Simulation summary

We ran optB86b-vdW on neutral Va_Se (site 1 of 2) in a sheet of BiHO6Se2 (30-atom supercell) (remark: doubtful) and found that its CBM depth below vacuum is 4.54 eV.
We ran MS1 on AuCu (space group R-3m) (remark: doubtful: it includes the strain energy of another functional's geometry) and found that its formation energy per atom is -0.01 eV atom⁻¹. In the lab, AuCu (P4/mmm) shows a formation enthalpy of -17.99 kJ/mol (320 K, liquid tin solution calorimetry).